Computed values

CeAgOS (space group P4/nmm) by HSE → net magnetization 0.25 μB/atom
In2GaAlAs4 (space group Cm) by r²SCAN → ΔEf -0.44 eV atom⁻¹
Sr2InSi (strontium indium silicide) (space group Amm2) by r²SCAN → lattice constant a 4.432 Å, lattice parameter b 4.816 Å, unit-cell edge length c 12.03 Å, crystal density 4.116 g/cm^3, average nearest-neighbor distance 3.071 Å, mean separation ⟨d⟩ between indium and its 2 closest neighbors 2.754 Å
intermetallic CoNiFeCu (space group Pmm2), m/n superlattice, m = 1, n = 1 by PET-OMat-S (machine-learned potential) → atomic volume 11.3 Å3/atom
BaSSeSr2Te (space group P1), m/n superlattice, m = 1, n = 1 by HSE → mean separation ⟨d⟩ between selenium and its 6 closest neighbors 3.232 Å
intermetallic MnCoNi2 (space group P4/mmm) by PBEsol+SOC → mean density of states in a window of roughly ±0.4 eV centred on EF 1.374 states/eV per atom, highest spin magnetic moment among all atomic sites 2.615 Bohr magnetons, magnitude of the largest atomic orbital magnetic moment 0.032 Bohr magnetons
MnSSe (space group P3m1), m/n superlattice, m = 1, n = 1 by r2SCAN+SOC → net magnetization 1.00 μB/atom
CsRhS2 (cesium rhodium sulfide) (space group R-3m) by r²SCAN → hole conductivity effective mass (directional harmonic mean) 1.050 mₑ
intermetallic TaTi (space group Pmmm), m/n superlattice, m = 1, n = 1 by WC → mean density of states in a window of roughly ±0.4 eV centred on EF 1.303 states/eV per atom
intermetallic Hf2Ta2InGa (space group P2/m), m/n superlattice, m = 1, n = 1 by r²SCAN → crystal density 12.97 g/cm^3, average nearest-neighbor distance 2.892 Å, lattice constant a 7.641 Å, lattice parameter b 3.187 Å, unit-cell edge length c 10.23 Å, ∠(a, c) of the conventional cell 111.8 °
intermetallic MoNi (space group Pmma) by TM (remark: doubtful: it includes the strain energy of another functional's geometry) → ΔEf -0.01 eV atom⁻¹
MnTe (manganese telluride) (space group Fm-3m) by HSE (remark: not the ground state) → mean density of states in a window of roughly ±0.4 eV centred on EF 0.157 states/eV per atom, spin polarisation near the Fermi level 42.46 %, highest spin magnetic moment among all atomic sites 4.486 Bohr magnetons; vs expt.: MnTe (hexagonal NiAs type, P63/mmc): ordered moment 4.8 μB (for Mn, neutron diffraction)
SeTe2, 2D sheet, bilayer, parallel stacking, Te over Se by HSE06+D3 → lattice constant a 4.032 Å, average nearest-neighbor distance 2.862 Å, thickness between the outermost atoms 10.60 Å, center-to-center interlayer distance 7.183 Å
intermetallic CaAg2 (space group P6/mmm) by GGA-PBEsol → R(589 nm) 67.60 %, refractive index at 589 nm 1.798, extinction coefficient at 589 nm 3.791, refractive index at 193 nm 0.963, extinction coefficient at 193 nm 1.408
xenotime-type AsGdO4 by HSE (remark: doubtful) → hole conductivity effective mass (directional harmonic mean) 1.883 mₑ
Li2TiCrSe4 (space group P2/m) by GGA-PBEsol → atomic volume 18.1 Å3/atom
intermetallic CuAl2Ru2 (space group P2/c), m/n superlattice, m = 2, n = 2 by PET-OMAD-S (machine-learned potential) → atomic volume 13.3 Å3/atom
intermetallic HfVFeNi (space group P4mm) by r²SCAN → mean density of states in a window of roughly ±0.4 eV centred on EF 0.885 states/eV per atom
ZnSnO3 (zinc tin oxide), 2D sheet, parallel-stacked bilayer with O directly above non-interfacial O by LDA → adhesion energy between the two layers 0.643 J/m²
intermetallic TiCo2Pt (space group P4/mmm) by r²SCAN (remark: doubtful) → mean density of states in a window of roughly ±0.4 eV centred on EF 0.543 states/eV per atom, spin polarisation near the Fermi level -82.95 %, highest spin magnetic moment among all atomic sites 1.400 Bohr magnetons
argutite (GeO2) by rigid-ion Morse (force field) → elastic stiffness constant C44 168.9 GPa, ν_VRH 0.256, aggregate compressional wave velocity VP 9.014 km/s, isotropic aggregate VS 5.164 km/s, Debye temperature from elastic constants 809.2 K; vs expt.: C44 161.5 GPa (rutile structure, 298 K), Poisson's ratio 0.256 (rutile, 293 K, Hill average of single-crystal elastic constants, ultrasonic pulse), longitudinal speed of sound 8.56 km/s (rutile, 293 K, Hill average of single-crystal elastic constants, ultrasonic pulse), transverse speed of sound 4.85 km/s (rutile, polycrystal), Debye temperature 870 K (tetragonal)
HfTaSi (hafnium tantalum silicide) (space group Ima2) by PET-MAD-S 1.6 (machine-learned potential) → Voigt–Reuss–Hill shear modulus 102.8 GPa, modulus of elasticity (Hill average) 254.0 GPa, ν_VRH 0.235, aggregate compressional wave velocity VP 4.868 km/s, isotropic aggregate VS 2.864 km/s, Debye temperature from elastic constants 366.7 K
intermetallic ScCu2Ag2Sn (space group Imm2), m/n superlattice, m = 1, n = 1 by r²SCAN → mean density of states in a window of roughly ±0.4 eV centred on EF 0.529 states/eV per atom
O8Si2SnZr (space group P2/c), m/n superlattice, m = 2, n = 2 by MACE-MPA-0+D3(BJ) (machine-learned potential) → atomic volume 10.0 Å3/atom